Calculations on NiSc6Te2 [P-62m] (under uniaxial strain of -2.4% in the [11-20] direction) with PET-OMat-S (machine-learned potential) yield an energy relative to the unstrained cell of 3.440 meV/atom and a uniaxial stress, positive in tension of -2.079 GPa. With r2SCAN, we obtain for Zn2CuO3 [P3m1] a net magnetic moment of 0.17 μB per atom. With PBEsol, we obtain for ZnP4 (zinc tetraphosphide) [P41212] (uniaxial [100] strain of +2.4%, laterally clamped) a mean distance to the nearest neighbour of 2.255 Å, a shortest distance from Zn to its first shell of neighbours of 2.515 Å and a longest distance from Zn to its first shell of neighbours of 2.804 Å. With r2SCAN, we obtain for ordered Ge0.9Si0.1 [I-4m2] (+2.4% equibiaxial strain in (001)) a volume of 23.2 Å³ per atom. With HSE06@PBE, we obtain for ordered MoS0.5Se1.5 [P3m1] a calculated smallest direct gap of 1.737 eV. With r²SCAN+rVV10, we obtain for SnHf3Se8 [P-3m1] (in the Hf3SnS8 lattice) a density of states within about 0.4 eV of the Fermi level of 0.091 states/eV per atom. Calculations on NbCoAl2 [P4/mmm] (+2.25% shear strain between [110] and [001]) with PBEsol yield a net magnetic moment of 0.11 μB per atom. With r2SCAN, we obtain for TiVO4 [I-4m2] (+2.4% biaxial strain in the (001) plane) a density of states within about 0.2 eV of the Fermi level of 0.564 states/eV per atom, a spin polarisation near the Fermi level of 99.98 % and a largest spin moment on one atom of 0.863 μB. With PBEsol, we obtain for WVO4 [I-4m2] a formation energy of -2.17 eV per atom. With r²SCAN+rVV10, we obtain for MoSi [P213] a density of states within about 0.2 eV of the Fermi level of 0.622 states/eV per atom. Calculations on LiNbCl6 (lithium hexachloroniobate) [R-3] with PW91 yield a formation energy of -1.44 eV per atom. With r2SCAN, we obtain for a 2D sheet of WSe2 (tungsten(IV) selenide) an electron affinity of 3.69 eV. With PET-MAD-S 1.6 (machine-learned potential), we obtain for CdSe (cadmium(II) selenide) [P3221] a formation energy of -0.68 eV per atom. In experiments on CdSe (α, P63mc), the formation enthalpy is -147.7 kJ/mol (298.15 K, second-law evaluation, Knudsen effusion vapour pressure). Calculations on CdZn3Te4 [Amm2] (+0.8% uniaxial strain along [001]) with bond-order (force field) yield a volume of 29.0 Å³ per atom. With PBEsol, we obtain for SnGe2O6 [C222] a density of 3.628 g/cm³, a mean distance to the nearest neighbour of 1.759 Å, a lattice constant a of 5.493 Å, a lattice constant b of 9.794 Å, a lattice constant c of 6.126 Å and a mean distance from the Ge site to its 4 nearest neighbours of 1.737 Å. With PBE+U, we obtain for Na2VO3F [Pnma] a largest spin moment on one atom of 0.000 μB. With PBE, we obtain for ordered Cd0.25Zn0.75O [Cm] (under uniaxial strain of +1% in the [100] direction) a mean electron effective mass of 0.08 electron masses. Calculations on Ni2SrNaF7 [Imma] with PBE+U yield a largest spin moment on one atom of 1.840 μB. With r²SCAN+rVV10, we obtain for rock salt stannous selenide a volume of 26.7 Å³ per atom. When it is measured, the volume is 27.27 Å³/atom (diffraction). Calculations on Sc5GaN6 [P-3m1] with MACE-MPA-0 (machine-learned potential) yield a formation energy of -1.64 eV per atom. Calculations on ZnMgSiGeO6 [R3] with HSE06@PBE yield a calculated band gap of 5.19 eV. Calculations on Sb [Im-3m] with PBE yield a volume of 27.2 Å³ per atom. In experiments on Sb (R-3m), the volume is 30.21 Å³/atom (299 K, diffraction). Calculations on Ta2Nb3C5 [Immm] (-1.5% uniaxial strain along [100]) with r2SCAN yield a lattice constant a of 3.114 Å, a lattice constant b of 4.487 Å, a lattice constant c of 15.91 Å, a density of 10.47 g/cm³, a mean distance to the nearest neighbour of 2.222 Å and a shortest distance from Ta to its first shell of neighbours of 2.211 Å. With PBEsol, we obtain for Bi3Ba4NaO [I4/mcm] (under uniaxial strain of +2% in the [001] direction) (remark: doubtful: the gap is so narrow that the bands may be inverted) a hole mass (harmonic mean over directions) of 0.553 m_e.